r2SCAN+rVV10 predicts that RuZnSb6 (ruthenium zinc antimonide) (C2/m) has a V/N of 26.3 Å3/atom.

DFT (r2SCAN) predicts that Tc3NiP4 (technetium nickel phosphide) (Pm) has a V/N of 13.2 Å3/atom.

DFT (r2SCAN) predicts that CaAg2F5 (calcium silver fluoride) (Pbcn) has a V/N of 15.5 Å3/atom.

DFT (r2SCAN) gives GaCr5S8 (gallium chromium sulfide) (Cm) a V/N of 18.5 Å3/atom.

DFT (r2SCAN) predicts that V6Cr2Ga intermetallic (C2/m) has a V/N of 13.3 Å3/atom.

When SrCaGe (Pnma) is measured, the volume is 30.77 Å³/atom (diffraction). DFT (r2SCAN) gives SrCaGe (Pnma) a V/N of 30.5 Å3/atom.

r2SCAN+rVV10 predicts that Pb3CdCl8 (C222) has a V/N of 32.3 Å3/atom.

DFT (r2SCAN) gives YPt6Sn (P4/mmm) a V/N of 16.8 Å3/atom.

r2SCAN+U predicts that K2V2O5 (C2/m) has a V/N of 14.9 Å3/atom.

DFT (r2SCAN) gives MgPdZn2 intermetallic (Pmmn) a V/N of 14.9 Å3/atom.

r2SCAN+U+rVV10 predicts that K2MnBr6 (potassium manganese bromide) (P2_1/c) has a V/N of 29.2 Å3/atom.

DFT (r2SCAN) predicts that Ba2Ag5Ga4 intermetallic (Fmmm) has a V/N of 23.2 Å3/atom.

DFT (r2SCAN) gives Ca2PdPtH6 (calcium palladium platinum hydride) (Fm-3m) a V/N of 10.2 Å3/atom.

DFT (r2SCAN) predicts that Sc5Ni intermetallic (C2/m) has a V/N of 21.8 Å3/atom.

DFT (r2SCAN) gives Ca3Pd8Bi intermetallic (R3m) a V/N of 18.8 Å3/atom.

DFT (r2SCAN) gives RaBeSiO4 (Cm) a V/N of 14.3 Å3/atom.